Calculated properties

When PdSi (Fm-3m) (at 1.5 GPa) is calculated with GGA-PBE, the DOS near E_F (about ±0.2 eV) is 0.535 states/eV per atom and the mean magnitude of the group velocity on the Fermi surface is 9.446 10⁵ m/s. We ran PET-MAD-S 1.6 (machine-learned potential) on ScZn₂CuS₄ (I4̄2m) and found that its G_VRH is 23.03 GPa, its VRH Young's modulus is 62.62 GPa, its C11 is 89.76 GPa, its C12 is 62.93 GPa, its C13 is 66.48 GPa and its C33 is 98.35 GPa. We ran GGA-PBE on Pt₂SnLa (P4/mmm) and found that its C33 is 135.9 GPa, its C44 is 16.55 GPa, its polycrystalline Poisson's ratio ν (Hill average) is 0.400, its isotropic aggregate V_P is 3.268 km s⁻¹, its S-wave velocity of the polycrystalline material is 1.337 km s⁻¹ and its Debye temperature Θ_D from the average sound velocity is 161.1 K. When Pd₄RuV₁₀ (P4₂/mnm) is calculated with GGA-PBE, the maximum atom-resolved spin moment is 0.000 μB. We ran GGA-PBEsol on VTi₂CN₂ (P3̄m1) (+1.6% strain applied along the [0001] axis) (remark: doubtful) and found that its calculated bandgap energy is 0.00 eV. We ran r²SCAN on Hg₄S₃Se (Pm) (remark: doubtful) and found that its E_f is -0.20 eV atom⁻¹. When Al₇YN₈ (P3m1) is calculated with GGA-PBE (remark: doubtful), the electron effective mass m* is 0.45 mₑ. We ran GGA-PBEsol on vacancy-ordered double perovskite SnRb₂Br₆ (under biaxial strain of +3% in the (110) plane, other dimensions fixed) (remark: without LO-TO splitting) and found that its highest optical phonon frequency at Γ is 208 cm⁻¹. When CuPt-ordered GaAlAs2 (R3m) is calculated with PET-OMAD-S (machine-learned potential), the C44 is 24.61 GPa. When ZnMg₃Se₄ (P6̄m2) is calculated with GGA-PBEsol (remark: doubtful), the ⟨ε_∞⟩ is 6.285. When Ga₂PAs (P3m1) is calculated with GFN1-xTB (tight binding), the lowest zone-center optical phonon frequency (negative if imaginary) is 58.48 cm⁻¹. When Sc4InAl2N7 (R3m) (+1.5% uniaxial strain along [1-100], other dimensions held) is calculated with GGA-PBE, the avg. NN distance r_NN is 2.200 Å, the shortest N nearest-neighbour distance is 2.139 Å and the longest N bond length in the first coordination shell is 2.313 Å. We ran LAK on Al₅W (P6₃22) and found that its V/N is 15.1 Å^3/atom. When Sn₂SSe (R3̄m) is calculated with LDA, the C44 is 55.96 GPa, the polycrystalline Poisson's ratio ν (Hill average) is 0.271, the isotropic aggregate V_P is 4.306 km s⁻¹, the S-wave velocity of the polycrystalline material is 2.413 km s⁻¹ and the Debye temperature Θ_D from the average sound velocity is 275.7 K. When Ru₃LuC (Pm3̄m) (under biaxial strain of +2.4% in the (110) plane) is calculated with LDA, the calculated bandgap energy is 0.00 eV. We ran GGA-PBE on ZnMgSe₂ (P3m1) (+2.25% [112̄0] uniaxial strain, lateral dimensions fixed) (remark: without LO-TO splitting) and found that its highest optical phonon frequency at Γ is 274 cm⁻¹. We ran LDA on Nb₂Cs₂I₃Br₃ (Amm2) (under biaxial strain of +1% in the (001) plane) and found that its longest Br bond length in the first coordination shell is 2.745 Å and its relative change in the (001) interplanar spacing is -0.967 %. We ran GGA-PBEsol on NiCoFe₂ (P4/mmm) (at a pressure of 7.5 GPa) and found that its ΔV/V_0 is -3.211 %. We ran PBE0 on thortveitite-type Mg₂As₂O₇ and found that its calculated bandgap energy is 5.89 eV. As measured, unstrained MgSiN2 (Pna21) has a band gap of 5.6 eV (X-ray emission and absorption). When orthorhombic MgSiN2 (Pna21) (-1.2% biaxial strain in the (010) plane) is calculated with PBE0@PBE, the calculated bandgap energy is 6.30 eV. When Zn₃CdSeTe₃ (P3m1) is calculated with r²SCAN (remark: without LO-TO splitting), the highest optical phonon frequency at Γ is 200 cm⁻¹. When unstrained GeO2 (P3121) is measured, the volume is 13.54 Å³/atom (298 K, diffraction). We ran GGA-PBE on alpha-quartz GeO₂ (P3₂21) (+1.5% strain applied along the [11̄00] axis) and found that its V/N is 14.6 Å^3/atom. Experimentally, unstrained BeO (P63mc) has a band gap of 10.6 eV. We ran HSE06@PBE on wurtzite BeO (P63mc) (-3% uniaxial strain along [0001]) and found that its calculated smallest valence-to-conduction band gap at the same k-point is 9.570 eV. When a two-dimensional (2D) nanosheet of B₂PN (uniaxial strain ε_xx = +0.8%, x ∥ shortest lattice vector) is calculated with LAK, the calculated smallest valence-to-conduction band gap at the same k-point is 2.367 eV. We ran r²SCAN on Ga₂In₂SeTe₃ (Pmm2) (at a pressure of 4.5 GPa) and found that its V/N is 24.8 Å^3/atom. When BiCuF₄ (Cmmm) is calculated with r²SCAN, the V/N is 15.2 Å^3/atom. When Zn3SeTe2 (P3m1) is calculated with LDA, the G_VRH is 23.56 GPa, the VRH Young's modulus is 62.35 GPa, the C11 is 95.32 GPa, the C12 is 42.58 GPa and the C13 is 37.87 GPa. We ran r²SCAN on Hf3ZrN2 (Amm2) (at 20 GPa) and found that its DOS near E_F (about ±0.2 eV) is 0.381 states/eV per atom. When Al₂AgTi (P4/mmm) (at a pressure of 3 GPa) is calculated with GGA-PBE, the ΔV/V_0 is -2.575 %. We ran GGA-PBEsol on Ge₃SnZr₂O₉ (Cmmm) (at a pressure of 12 GPa) (remark: doubtful) and found that its hole conductivity effective mass (directional harmonic mean) is 1.399 mₑ. We ran GGA-PBEsol on ZnCdEu₂ (P4/mmm) (at a pressure of 1 GPa) and found that its V/N is 25.4 Å^3/atom. We ran GGA-PBEsol on Al₄PAs₃ (R3m) (under biaxial strain of +3% in the (0001) plane, other dimensions fixed) (remark: without LO-TO splitting) and found that its highest optical phonon frequency at Γ is 412 cm⁻¹.